DFT results

formula & symmetry & case & functional & remark & result & experimental value \\
\hline
hexagonal ZrMoS$_4$ & P$\bar{6}$m2 & neutral sulfur on the molybdenum site, 24-atom simulation cell & PBE & doubtful: the average over energy may be far from the value at the Fermi level itself, and can even change the other way & N(E) within ~0.4 eV of E$_F$ 0.357 states/eV per atom & - \\
face-centered cubic cobalt metal & - & - & PBEsol & - & N(E) within ~0.4 eV of E$_F$ 1.146 states/eV per atom; spin polarization around the Fermi energy -66.49 %; maximum local spin moment 1.710 μ_B & Co (cubic close-packed (fcc), nanocrystalline, Fm-3m): ordered moment = 1.8 μB (film, 21.6 nm, for Co, 300 K, SQUID magnetometry) \\
rhombohedral KO$_3$Br & R3m & (11$\bar{2}$0) surface plane, d$_{slab}$ = 8.9 Å & WC & doubtful: it includes the strain energy of another functional's geometry & surface energy per unit area 0.14 J m⁻² & - \\
rock-salt europous oxide & - & - & SevenNet-l3i5 (machine-learned potential) & - & cell volume per atom 16.4 Å³ per atom & volume = 17.01 Å³/atom (diffraction) \\